Calculated properties

- potassium aluminum selenide KAlSe$_{2}$ [No. 166]: GGA-PBEsol incompressibility 48 GPa
- RaAs$_{2}$O$_{6}$ [No. 162]: GGA-PBEsol (remark: without LO-TO splitting) highest Γ-point phonon frequency 716 cm⁻¹
- cubic BAs, uniaxial strain ε = +0.8% along [110]: PET-OMat-S (machine-learned potential) atomic volume 14.1 Å³/atom [experimental value: unstrained BAs (F-43m): volume = 13.63 Å³/atom (diffraction)]
- Ba2MgIn3 [Cm]: PBEsol+D3(BJ) (remark: doubtful: it includes the strain energy of another functional's geometry) ΔE$_{f}$ -0.44 eV per atom
- NbWSSe3 [P3m1], at 2 GPa: r2SCAN+rVV10 DOS within ~0.2 eV of E$_{F}$ 0.443 states/eV per atom
- Be$_{2}$SnSiP$_{4}$ [No. 82], (001)-plane biaxial strain: +2%: MACE-MPA-0 (machine-learned potential) E(ε) − E(0) 5.240 meV per atom, mean in-plane stress σ$_{∥}$ (positive = tensile) 2.237 GPa
- silver tin antimonide Ag$_{2}$SnSb [No. 225]: HSE calculated band gap 0.00 eV
- Li2ZnPbO4 [I-42m], on the lattice of Li2CdPbO4: GW (G0W0@HSE06) calculated smallest direct gap 2.339 eV
- Li$_{2}$CaMgBr$_{4}$Cl$_{2}$ [No. 1], uniaxial strain ε = +1% along [010]: GGA-PBEsol (remark: without LO-TO splitting) highest Γ-point phonon frequency 293 cm⁻¹
- In2SnBi2 [C2/m], -1% biaxial strain in the (100) plane: PET-MAD-S 1.6 (machine-learned potential) (remark: doubtful: it relaxed to a cell whose proportions differ from the given one's by over 8%) E(ε) − E(0) 0.020 meV per atom, mean in-plane stress σ$_{∥}$ (positive = tensile) 0.005 GPa
- Ta-Nb compound Ta$_{3}$Nb$_{4}$ [No. 139], +1.5% (110) biaxial strain, out-of-plane dimension fixed: r²SCAN frequency of the lowest Γ-point optical mode (negative values denote imaginary frequencies) 32.70 cm⁻¹
- InGa2AlP4 [P-42m], +0.5% biaxial strain in the (001) plane: r²SCAN calculated band gap 1.71 eV